ordered W0.5Mo0.5Zn6 [R-3m], under biaxial strain of -4.5% in the (0001) plane, other dimensions fixed | GGA-PBEsol | net spin moment 0.00 μB/atom
CoAl [R-3m], -1.5% uniaxial strain along [11-20] | GGA-PBEsol | net spin moment 0.31 μB/atom
CrFeCl4 [Cm], on the lattice of CrFeBr4 | rev-vdW-DF2 | net spin moment 1.32 μB/atom
Cu4Ni3O8V [R-3m] | PBE+U | net spin moment 0.31 μB/atom
lead iron tantalate (Pb2FeTaO6) [Fm-3m], uniaxial [111] strain of +3% | r2SCAN0 (remark: not the ground state) | net spin moment 0.50 μB/atom
Ba2Eu3Ge7 [P-62m] | PBE+U | net spin moment 0.00 μB/atom
Mn3Ni3Sn2 [Amm2], (001)-plane biaxial strain: +1.2% | vdW-DF-C09 | net spin moment 0.91 μB/atom [lab value: unstrained Ni1.5Mn1.5Sn (alloy, Fm-3m): saturation moment per atom 1 μB (3 K, SQUID M(H) extrapolated from 7 T to zero field)]
TmAg2In [Fm-3m] | GGA-PBE | net spin moment 0.35 μB/atom
ReS3SeTi [P3m1] | GGA-PBE (remark: doubtful: the smearing may have much effect on the result) | net spin moment 0.00 μB/atom
ordered W0.5Mo0.5Co3 [P-6m2] | r²SCAN | net spin moment 0.48 μB/atom
CrFeZn2 [P4/mmm] | PW91 (remark: not the ground state) | net spin moment 1.27 μB/atom
CrF6K2Na [Fm-3m] | PW91 | net spin moment 0.30 μB/atom
ordered NiCl1.5Br0.5 [C2/m], (001)-plane biaxial strain: +3% | r²SCAN | net spin moment 0.67 μB/atom
La2NiO6V [P4/mmm] | PBEsol+U (remark: doubtful) | net spin moment 0.30 μB/atom
molybdenum iron boride (Mo2FeB2) [P4/mbm], uniaxial [100] strain of +2% | SCAN | net spin moment 0.46 μB/atom
C2CuFeO6 [R-3], fixed MnFeC2O6 cell | GGA-PBE | net spin moment 0.50 μB/atom